Computed values

Cd3As2O8 [P-1] was studied in HSE06 hybrid DFT, where its calculated band gap equals 3.4 eV.
LaCuAl6 [P4/mmm] was studied in HSE06 hybrid DFT, where its N(E) within ~0.2 eV of E_F equals 0.173 states/eV per atom.
Within HSE06 hybrid DFT, the barium lead telluride BaPbTe2 [R3m, #160] is found to have a calculated band gap of 1.9 eV.
silver(I,III) oxide [P42/mmc, #131] was studied in SCAN+rVV10, where its atomic volume equals 14 Å3/atom. Experimentally, AgO (C2/c) has a volume of 13.33 Å³/atom (diffraction).